Computed values

With SevenNet-l3i5 (machine-learned potential), we obtain for HfWTi2Si4 (space group Pmm2) an average volume per atom of 15.7 Å³ per atom.
With r2SCAN, we obtain for zinc metaborate (space group Cccm) an average volume per atom of 8.2 Å³ per atom.
Calculations on K2SBr6 (space group Fm-3m) with PBEsol yield an average volume per atom of 29.3 Å³ per atom.
Calculations on hexagonal iron monogermanide (+3% biaxial strain parallel to (10-10)) with HSE06 yield an average volume per atom of 16.4 Å³ per atom. Measurements on unstrained FeGe (P213) find a volume of 12.89 Å³/atom (diffraction).
Calculations on Cu2AlInSeSTe2 (space group P1) with PBE0 yield an average volume per atom of 25.4 Å³ per atom.
With r2SCAN, we obtain for Au6LiAgZn4 (space group I4/mmm) an average volume per atom of 15.9 Å³ per atom.
Calculations on RePt8 (space group I4/mmm) with BEEF-vdW yield an average volume per atom of 15.8 Å³ per atom.
Calculations on MgCuF4 (space group P21/c) with SevenNet-l3i5 (machine-learned potential) yield an average volume per atom of 11.6 Å³ per atom.